Simulation summary

formula  symmetry  system  functional  remark  result  experimental value
Hf2VCN2  P3m1  cell parameters taken from Ti2VCN2  PBE  -  ρλ along the c-axis 11.66 10⁻¹⁶ Ω m²  -
CaCuNiP2  I-4m2  -  BLYP  without LO-TO splitting  maximum zone-center phonon frequency (no LO-TO splitting) 333 cm-1  -
PdTe2  Pa-3  -  rev-vdW-DF2  -  cell volume per atom 25.4 Å³ per atom  PdTe2 (P-3m1): volume = 23.90 Å³/atom (113 K, diffraction)
Al2Te3  R3  -  PBEsol+D3  -  calculated smallest direct gap 0.632 eV  Al2Te3 (hexagonal, P63mc): band gap = 2.3 eV